Crystal & Symmetry & Method & Computed band-gap energy [eV] & measured \\
\hline
Ga2Al2P2AsSb & Cm, #8 & WC & 0.49 & - \\
IrGe & Pnma, #62 & DFT-LDA & 0.00 & band gap 0 eV (a metal, no gap) \\